DFT results

When PdS2 (Pbca) is measured, the volume is 18.99 Å³/atom (diffraction). According to r2SCAN+rVV10, 1T-PdS2 has a volume of 18 Å^3/atom.

According to r2SCAN, Mo2CrMn3 (R-3m) (+0.5% biaxial strain in the (0001) plane) has a relative change in the (0001) interplanar spacing of -0.490 %.